Simulation summary

| Crystal | Symmetry | Case | experimental value | Method | Result |
|---|---|---|---|---|---|
| In3GaAl2N6 | Cm | -3% uniaxial strain along [100] | - | DFT-PBEsol | lattice constant a 16.73 Å; lattice constant b 3.359 Å; lattice constant c 5.486 Å; density 5.948 g/cm³; mean distance to the nearest neighbour 1.952 Å; shortest distance from N to its first shell of neighbours 1.866 Å |
| AlGaInN3 | Cm | ordered, space group Cm, 71% unlike pairs | - | DFT-PBEsol | lattice constant a 10.84 Å; lattice constant b 3.247 Å; lattice constant c 4.622 Å; density 5.724 g/cm³; mean distance to the nearest neighbour 1.942 Å |
| Ga4PAs3 | I-42m | - | - | DFT-PBE | lattice constant a 5.685 Å; lattice constant c 11.37 Å; density 4.832 g/cm³; mean distance to the nearest neighbour 2.432 Å |
| Pb4MnLu | P2/m | - | - | DFT-PBE | lattice constant a 4.686 Å; lattice constant b 4.706 Å; lattice constant c 15.11 Å; β of the conventional cell 98.70 ° |
| CuCo | P63/mmc | - | - | DFT-PBE | lattice constant a 2.493 Å; lattice constant c 8.509 Å; density 8.878 g/cm³; mean distance to the nearest neighbour 2.493 Å |
| Ni4Si3Ge | Pm | - | - | DFT-PBE | lattice constant a 5.211 Å; lattice constant b 3.409 Å; lattice constant c 5.677 Å; density 6.450 g/cm³; mean distance to the nearest neighbour 2.303 Å; β of the conventional cell 90.06 ° |
| manganese(II) selenide (MnSe) | P63/mmc | +1% strain applied along the [0001] axis | unstrained MnSe (Fm-3m): density = 5.59 g/cm³; unstrained MnSe (NiAs type, P63/mmc): a = 3.87, c = 6.3 Å (powder, 4.2 K, neutron diffraction) | DFT-PBEsol | lattice constant a 3.668 Å; lattice constant c 6.107 Å; density 6.249 g/cm³; mean distance to the nearest neighbour 2.611 Å; shortest distance from Se to its first shell of neighbours 2.611 Å; longest distance from Se to its first shell of neighbours 2.611 Å |
| CdAg | P4/mmm | - | - | DFT (LDA) | lattice constant a 3.055 Å; lattice constant c 3.724 Å; density 10.53 g/cm³; mean distance to the nearest neighbour 2.852 Å |
| Bi4Mg4YbSr | C2/m | - | - | DFT-PBEsol | lattice constant a 17.44 Å; lattice constant b 4.754 Å; lattice constant c 8.223 Å; density 6.593 g/cm³; mean distance to the nearest neighbour 2.984 Å; β of the conventional cell 118.1 ° |
| Sn2HfBa3O9 | P4/mmm | under an applied pressure of 3 GPa | - | DFT-PBEsol | lattice constant a 4.123 Å; lattice constant c 12.31 Å; density 7.713 g/cm³; mean distance to the nearest neighbour 2.225 Å; mean distance from the Sn site to its 6 nearest neighbours 2.057 Å |
| Ti3NbO8 | C2/m | - | - | DFT-PBEsol | lattice constant a 9.312 Å; lattice constant b 5.927 Å; lattice constant c 4.657 Å; density 4.710 g/cm³; mean distance to the nearest neighbour 1.965 Å; β of the conventional cell 90.44 ° |
| Cu2Mg2SiGeO8 | Imm2 | +3.6% biaxial strain parallel to (100) | - | DFT-PBEsol | lattice constant a 5.582 Å; lattice constant b 6.146 Å; lattice constant c 8.348 Å; density 4.690 g/cm³; mean distance to the nearest neighbour 1.828 Å; shortest distance from Si to its first shell of neighbours 1.683 Å |
| NiPb3P4 | I-42m | at 4 GPa | - | DFT-PBE | lattice constant a 5.794 Å; lattice constant c 11.66 Å; density 6.824 g/cm³; mean distance to the nearest neighbour 2.341 Å; mean distance from the Pb site to its 4 nearest neighbours 2.657 Å |
| Sc2InN3 | C2/m | -2.4% biaxial strain in the (001) plane | - | DFT (LDA) | lattice constant a 10.28 Å; lattice constant b 3.109 Å; lattice constant c 9.138 Å; density 6.186 g/cm³; mean distance to the nearest neighbour 2.181 Å; shortest distance from N to its first shell of neighbours 2.158 Å |
| Nb3Ti2N5 | P-6m2 | +1.6% biaxial strain parallel to (0001) | - | DFT (LDA) | lattice constant a 2.943 Å; lattice constant c 13.75 Å; density 7.154 g/cm³; mean distance to the nearest neighbour 2.177 Å; shortest distance from Ti to its first shell of neighbours 2.143 Å; longest distance from Ti to its first shell of neighbours 2.182 Å |
| lanthanum yttrium oxide (LaYO3) | P3m1 | -1.5% strain applied along the [1-100] axis | - | DFT-PBE | lattice constant a 3.786 Å; lattice constant c 6.067 Å; density 5.999 g/cm³; mean distance to the nearest neighbour 2.326 Å; shortest distance from Y to its first shell of neighbours 2.233 Å; longest distance from Y to its first shell of neighbours 2.248 Å |
| diamond-cubic Si | Fd-3m | at 8 GPa | Si (diamond type, Fd-3m) at ambient pressure: density = 2.33 g/cm³; Si (diamond, Fd-3m) at ambient pressure: a = 5.43 Å (300 K) | DFT-PBEsol | lattice constant a 5.309 Å; density 2.493 g/cm³; mean distance to the nearest neighbour 2.299 Å; mean distance from the Si site to its 4 nearest neighbours 2.299 Å |
| B2NP | R3m | - | - | DFT-PBEsol | lattice constant a 2.893 Å; lattice constant c 14.41 Å; density 3.175 g/cm³; mean distance to the nearest neighbour 1.684 Å; shortest distance from B to its first shell of neighbours 1.575 Å; longest distance from B to its first shell of neighbours 1.960 Å |
| GeSb2Se2Te2 | R-3m | +3% biaxial strain parallel to (0001) | - | DFT-r2SCAN | lattice constant a 4.279 Å; lattice constant c 37.12 Å; density 6.173 g/cm³; mean distance to the nearest neighbour 2.940 Å; shortest distance from Ge to its first shell of neighbours 2.857 Å; longest distance from Ge to its first shell of neighbours 2.857 Å |
| SbGaNP | Pm | - | - | DFT-PBEsol | lattice constant a 5.979 Å; lattice constant b 3.549 Å; lattice constant c 7.001 Å; density 5.299 g/cm³; mean distance to the nearest neighbour 2.123 Å; β of the conventional cell 93.97 ° |
| niobium(V) oxide (Nb2O5) | I4/mmm | - | Nb2O5 (phase not stated): density = 4.47 g/cm³ | DFT-PBEsol | lattice constant a 5.230 Å; lattice constant c 9.613 Å; density 3.357 g/cm³; mean distance to the nearest neighbour 1.905 Å; shortest distance from Nb to another atom 1.886 Å |
| In9MgLa2 | P-3m1 | +3% biaxial strain parallel to (0001) | - | DFT-r2SCAN | lattice constant a 6.837 Å; lattice constant c 8.115 Å; density 6.751 g/cm³; mean distance to the nearest neighbour 3.273 Å; shortest distance from La to its first shell of neighbours 3.400 Å; longest distance from La to its first shell of neighbours 3.423 Å |
| PbSi6C4Ge3 | R3m | - | - | DFT-PBE | lattice constant a 3.208 Å; lattice constant c 71.43 Å; density 5.022 g/cm³; mean distance to the nearest neighbour 2.100 Å |
| disilicon dinitride oxide (Si2N2O) | Cmc21 | - | a = 8.891, b = 5.478, c = 4.83 Å (diffraction, on the paper's own axes), density = 2.81 g/cm³ (orthorhombic, theoretical (full) density) | DFT-PBEsol | lattice constant a 8.921 Å; lattice constant b 5.518 Å; lattice constant c 4.865 Å; density 2.779 g/cm³; mean distance to the nearest neighbour 1.669 Å; shortest distance from Si to its first shell of neighbours 1.631 Å |